First-principles data

When the (1 1 0) surface of PtLaGe (space group I41md, no. 109) (7.5 Å film) is calculated with r2SCAN+SOC, the DOS near E_F (about ±0.2 eV) is 0.667 states/eV per atom.

We ran rVV10 on a substitutional indium impurity at the tin site (InSn) in SnSb2Se2Te2 (space group R3m, no. 160) (1 in 4) and found that its energy of substitution is 0.16 eV.

We ran PBE on CrCsAsPTe7 (space group P1, no. 1) and found that its volume is 41.1 Å3/atom.

We ran HSE06 on the (1 1 0) surface of Sb4Se3Te3 (space group P-1, no. 2) (14.0 Å film) and found that its IP is 5.09 eV.

We ran PBE+D3(BJ) on CdI2-type MgCl2 and found that its lattice parameter a is 3.623 angstrom and its lattice constant c is 5.857 angstrom. As measured, MgCl2 (P-3m1) has a = 3.641, c = 5.927 Å (diffraction).

When HfTaC2 (space group R-3m) is calculated with r2SCAN+SOC, the DOS near E_F (about ±0.2 eV) is 0.269 states/eV per atom and the Fermi velocity averaged over the Fermi surface is 7.769 10⁵ m/s.

We ran TPSS on a neutral Ge vacancy (site 5 of 7) in Ge7C (space group P-3m1) (48-atom cell, Ge-rich) (remark: doubtful: it includes the strain energy of another functional's geometry) and found that its ΔE_f is 0.84 eV.

We ran PBE on SnZr2GeSi2N8 (space group Pm, no. 6) (remark: doubtful: the cell and its end members may not have kept one structure) and found that its mixing enthalpy with respect to Pm Sn3GeSi2N8 and Pm Zr3GeSi2N8 is -2.251 meV atom⁻¹.

When a (101) film of ZnGa2S4 (about 9 Å thick (on the ordered crystal's own axes), with Te for the outermost S) is calculated with HSE06@PBE, the calculated lowest direct bandgap is 2.407 eV.

When Na2Bi2S3O (space group Imm2) is calculated with MACE-MPA-0 (machine-learned potential), the ω_max(Γ) of the simulation cell is 400.4 1/cm.

We ran r²SCAN on NiCo2V (space group R-3m, no. 166) (remark: doubtful) and found that its magnetic moment is 0.28 μ_B/atom.

When a neutral missing chlorine atom (VCl) in Na3ClI2 (space group P-3m1, no. 164) (24-atom cell, from the pure elements) is calculated with SevenNet-l3i5 (machine-learned potential), the ΔE_f is 2.83 eV.

We ran PBEsol on the (010) surface of Au2O3 (space group Fdd2) (12.8 Å film) and found that its IP is 6.53 eV.

We ran PBE+D3(BJ) on a sheet of BiSbSTe2 (space group R3m) (2 layers) (remark: doubtful) and found that its electron affinity (EA) is 5.45 eV.

When SrCaTi2O6 (space group I-42m) is calculated with PBE, the lattice parameter a is 5.474 angstrom, the lattice constant c is 7.882 angstrom, the density ρ is 4.492 g/cm^3, the average nearest-neighbour interatomic distance is 2.081 angstrom and the shortest interatomic distance is 1.970 angstrom.

We ran r2SCAN+D3(BJ) on a substitutional antimony impurity at the sulfur site (SbS) (site 2 of 3) in Cd4S3Te (space group P3m1, no. 156) (1 in 12) (remark: doubtful: it includes the strain energy of another functional's geometry) and found that its energy of substitution is 2.44 eV.